Measurements on YAlO3 (P63/mmc) find a volume of 12.34 Å³/atom (diffraction). hexagonal YAlO₃ [P6₃/mmc, No. 194] was studied in DFT (PBE), where its volume equals 12.0 Å3/atom. Within DFT (PBE), Pt₄Zn₃Ga₃ [P2/m, No. 10] is found to have a calculated band-gap energy of 0.00 eV.